Computed values

Formula  Symmetry  Functional  Result  lab value
LuScSe₂O₆F₂  Pm  DFT-PBEsol  calculated electronic band gap 3.6 eV  -
kotulskite (palladium monotelluride)  P6₃/mmc  N12  volume 21 Å3/atom  volume 21.17 Å³/atom (diffraction)